Calculated properties

Ga2AlP2Sb in P3m1; PET-OMat-S (machine-learned potential); Hill-averaged shear modulus G_H 36.75 GPa; E_VRH 92.04 GPa; elastic constant C11 114.4 GPa; elastic constant C12 35.73 GPa; elastic constant C13 31.34 GPa; elastic constant C33 132.6 GPa
CuAu-ordered Ga0.5Al0.5N, -1.5% uniaxial strain along [001]; DFT (LDA) (remark: doubtful); axial stress under uniaxial loading (tensile positive) -2.642 GPa
GaBP2 in P-4m2; DFT (r2SCAN); theoretical E_g 0.69 eV
Ni6BSi2 in P-62m, -1% biaxial strain in the (0001) plane; DFT (PBE); mean atomic volume 10.3 Å³/atom; vs lab value: unstrained Ni6BSi2 (P-62m): volume 10.38 Å³/atom (diffraction)
ordered Hf0.5Zr0.5O2 in Pc, +3% biaxial strain in the (001) plane; GLLB-SC (remark: doubtful); m_h* (harmonic average over directions) 3.472 mₑ
In2AlAs3 in I-4m2, -1% uniaxial strain along [110]; DFT (PBEsol); softest optical mode frequency at q = 0 (negative if unstable) 43.21 cm⁻¹
Sb2FeAlO6 in C2/m; MACE-MPA-0 (machine-learned potential); Hill-averaged shear modulus G_H 65.53 GPa; E_VRH 162.2 GPa
CdZn2S3 in R3, +2% biaxial strain in the (0001) plane; DFT (PBE); mean atomic volume 22.6 Å³/atom
CdCo2Al2O7 in C2/c; PBE+U; heat of formation -2.15 eV/atom
CoSb6Te2 in P-62m, at 4 GPa; DFT (LDA); mean atomic volume 23.6 Å³/atom
bcc W, +1.5% biaxial strain in the (110) plane, other dimensions held; GFN1-xTB (tight binding); strain energy E_s 15.30 meV/atom; average in-plane stress (σ_xx + σ_yy)/2 (tensile > 0) 8.849 GPa
hexagonal Y2O3 in P-3m1; DFT (PBE); mean atomic volume 13.8 Å³/atom; vs lab value: Y2O3 (Ia-3): volume 14.81 Å³/atom (diffraction)
NaLaSn2O6 in P4/mmm; LAK; electron effective mass 0.26 mₑ
ordered WS0.5Se0.5Te in P3m1; HSE06@PBE; theoretical E_g 0.93 eV
C in Fd-3m, -1.5% uniaxial strain along [110]; DFT (r2SCAN); theoretical smallest direct gap 5.592 eV; vs lab value: unstrained C (Fd-3m): smallest direct gap 7.3 eV (ultraviolet reflectance with Kramers-Kronig analysis)
HfSnS4 in Cmmm, -1.5% biaxial strain in the (001) plane; DFT (PBEsol); unit-cell edge length a 8.325 Å; b-axis lattice constant 8.461 Å; c-axis length 3.767 Å; ρ 5.325 g/cm³; average nearest-neighbor distance 2.499 Å; minimum distance from S to its nearest neighbors 2.491 Å